Computed values

Crystal, Space group, Case, Method, Remark, Result, measured
monoclinic ordered VPtS₀.₅Se₃.₅, Pm, "neutral antisite S on the Se sublattice (S_{Se}) (site 7 of 7), pure-element reservoirs, 24-atom supercell", rVV10, -, formation energy E_f -0.27 eV, -
trigonal ordered Mg₀.₂₅Cd₀.₇₅Se₀.₂₅Te₀.₇₅, P3m1, "neutral antisite Te on the Cd sublattice (Te_{Cd}) (next to 1 Se and 3 Te), pure-element reservoirs, 32-atom supercell", hybrid DFT (HSE06), doubtful: it includes the strain energy of another functional's geometry, formation energy E_f 2.74 eV, -
rhombohedral ordered Hf₀.₅Ti₀.₅NiSi, R3m, "neutral Ni vacancy (V_{Ni}) (next to 3 Hf, 4 Si and 1 Ti), 24-site supercell", WC, -, calculated maximum gap around the Fermi energy 0.208 eV; calculated energy gap between occupied and unoccupied states 0.208 eV, -
monoclinic InLuBa₂O₅, Cm, -, DFT (PBEsol), -, formation energy per atom -2.63 eV per atom, -
TiMnGaC, P-6m2, "neutral C vacancy, 32-atom cell, from the pure elements", r²SCAN+rVV10, doubtful: it includes the strain energy of another functional's geometry, formation energy E_f 1.69 eV, -
α-tungsten(VI) oxide, P4/ncc, "Hf substitutional on W (Hf_{W}), 1 out of 8", MS-PBEl, "doubtful: the moment doesn't fit the electron count, so bands are partly filled on this k-mesh", calculated maximum gap around the Fermi energy 0.444 eV; calculated energy gap between occupied and unoccupied states 0.000 eV, undoped WO3 (P21/c): band gap 2.8 eV (approximate)
tetragonal NiCoFe₃, P4mm, "(110) face, film 3.5 angstroms in thickness", DFT (r2SCAN), -, DOS within ~0.2 eV of E_F 0.838 states/eV per atom; largest local magnetic moment (spin contribution) 3.098 Bohr magnetons, -
orthorhombic Cd₃STe₂, Imm2, "neutral Li interstitial defect (Liᵢ), pure-element reservoirs, 30-atom supercell", PET-OMat-S+D3(BJ) (machine-learned potential), -, formation energy E_f -0.85 eV, -
wurtzite boron phosphide, -, "neutral antisite P on the B sublattice (P_{B}), B-rich environment, 36 atoms per supercell", PBEsol+D3(BJ), doubtful: it includes the strain energy of another functional's geometry, formation energy E_f 4.43 eV, -
tetragonal Cu₃Ag₅, I4mm, "(100) face, film 7.9 angstroms in thickness", r²SCAN+SOC, -, work function 4.23 eV, -
cubic NiIrScY, F-43m, "neutral antisite Ir on the Y sublattice (Ir_{Y}), pure-element reservoirs, 32-atom supercell", DFT (PBEsol), -, formation energy E_f 1.83 eV, -
tetragonal AuSr₂Sb, P4/mmm, "neutral antisite Au on the Sr sublattice (Au_{Sr}), 32-site supercell", hybrid DFT (HSE06), -, DOS within ~0.4 eV of E_F 0.252 states/eV per atom, -
hexagonal Ir₃VCa₂, P6₃/mmc, "neutral vanadium vacancy (Vac_{V}), 36-site supercell", optB88-vdW, -, DOS within ~0.4 eV of E_F 0.724 states/eV per atom, -
trigonal AlCoRh₂, P3m1, -, DFT (PBEsol), -, lowest zone-center optical phonon frequency (negative if imaginary) 109.4 cm^-1, -
orthorhombic ordered K₀.₂Na₀.₈I, Immm, -, DFT (r2SCAN), -, formation energy per atom -1.63 eV per atom, -
triclinic silver(I) arsenate (Ag₃AsO₄), P-1, -, r²SCANh, -, calculated maximum gap around the Fermi energy 1.101 eV; calculated energy gap between occupied and unoccupied states 1.101 eV, "Ag3AsO4 (P-43n): band gap 1.55 eV (powder, diffuse reflectance)"
beta-niobium subcarbide, -, "Sc substitutional on Nb (Sc_{Nb}), 1 out of 18", hybrid DFT (HSE06), doubtful: it includes the strain energy of another functional's geometry, substitution energy 0.75 eV, -
rhombohedral Sn₆Cu₅Au, R-3, "(11-20) face, film 10.8 angstroms in thickness", hybrid DFT (HSE06), -, DOS within ~0.2 eV of E_F 0.333 states/eV per atom, -
tetragonal Pt₃Co₄, I4/mmm, -, DFT (PBEsol), -, lowest zone-center optical phonon frequency (negative if imaginary) 66.82 cm^-1, -
orthorhombic In₂Bi₂AgAu₃, Pmmm, -, DFT (r2SCAN), -, DOS within ~0.4 eV of E_F 0.382 states/eV per atom, -
rhombohedral Al₂Au₄ScMg, R-3m, "neutral antisite Au on the Al sublattice (Au_{Al}), pure-element reservoirs, 32-atom supercell", DFT (LDA), doubtful: it includes the strain energy of another functional's geometry, formation energy E_f 0.15 eV, -
trigonal ordered SnTe₀.₂₅S₁.₇₅, P3m1, "atomically thin sheet, 1L", DFT (LDA), -, formation energy per atom -0.37 eV per atom, -
GaRuO₄, -, "slab model of the (001) surface, ~8 Å slab cut parallel to {101} of the tetragonal parent structure, with S occupying the outermost O sites", DFT (r2SCAN), -, DOS within ~0.2 eV of E_F 0.368 states/eV per atom, -
tetragonal Co₂CaAs₂, P4/nmm, "(100) face, film 6.1 angstroms in thickness", DFT (PBEsol), -, DOS within ~0.2 eV of E_F 0.792 states/eV per atom; largest local magnetic moment (spin contribution) 0.000 Bohr magnetons, -